First-principles data

crystal, symmetry, case, theory, remark, volume [Å³ per atom], experiment
V2RuNiSi2, No. 160, -, PET-OMat-S (machine-learned potential), -, 14.9, -
K4ZnBiAs, No. 160, under biaxial strain of +1% in the (10-10) plane, PET-OMAD-S (machine-learned potential), -, 40.0, -
Ni2AgSn, Fm-3m, -, DFT (PBEsol), -, 14.1, -
InAl2Sb3, No. 1, uniaxial strain ∥ [001]: +4.5%, r²SCAN+D3(BJ)-ATM, -, 31.5, -
cubic TiO2, No. 225, -, DFT (PBE), -, 9.4, TiO2 (P42/mnm): volume 10.41 Å³/atom (diffraction)
trigonal SbI3, -, at 8 GPa, PET-MAD-S 1.6+D3(BJ) (machine-learned potential), -, 31.7, SbI3 (R-3) at ambient pressure: volume 42.20 Å³/atom (diffraction)
YLuSe2F2, No. 166, under biaxial strain of -1.6% in the (0001) plane, r²SCAN+D3(BJ), -, 19.8, -
orthorhombic BaTiO3, -, uniaxial strain ∥ [001]: +1.5%, DFT-LDA, -, 12.5, unstrained BaTiO3 (Amm2): volume 12.87 Å³/atom (diffraction)
beta-cristobalite SiO2, No. 122, at 7.5 GPa, non-SCC DFTB (tight binding), doubtful: it relaxed to a cell whose proportions differ from the given one's by over 8%, 10.6, SiO2 (P3221) at ambient pressure: volume 12.56 Å³/atom (diffraction)
ZrN, No. 225, at 9 GPa, PET-OMat-S (machine-learned potential), -, 11.7, ZrN (Fm-3m) at ambient pressure: volume 11.99 Å³/atom (diffraction)
Tl2Ga2SeTe3, Pma2, -, DFT (PBEsol), -, 28.5, -
Ru4Mn3, No. 146, at 10 GPa, CHGNet 0.3.0 (machine-learned potential), -, 12.3, -
wurtzite SiGe, P63mc, -, DFT (PBEsol), -, 21.4, -
ordered Sn0.1Ge0.9, No. 44, -, GFN1-xTB (tight binding), -, 25.0, -
Co3PdB2, No. 42, uniaxial strain ∥ [001]: -1.5%, DFT (PBEsol), -, 9.2, -
fcc La, No. 225, -, DFT (PBE), -, 36.6, volume 37.30 Å³/atom (diffraction)
La3Pt3Bi4, No. 220, -, PET-MAD-S 1.6 (machine-learned potential), -, 26.4, -
Co9S8, No. 225, uniaxial strain ∥ [001]: -3%, DFT-LDA, -, 12.7, unstrained Co9S8 (Fm-3m): volume 14.39 Å³/atom (diffraction)
VPtSi, No. 216, -, rSCAN, -, 16.2, -
Rb2Ca2AsSb, No. 99, -, PBEsol+D3(BJ), -, 34.7, -
TaNbAs2O10, No. 6, -, r2SCAN meta-GGA, -, 12.5, -
CoNi3Si8, No. 47, -, DFT-LDA, -, 12.6, -
In4Ga3As7, No. 160, "R3m ordering, 14% unlike pairs", DFT (PBE), -, 27.1, -
GeBiSbS4, No. 160, -, rVV10, -, 24.9, -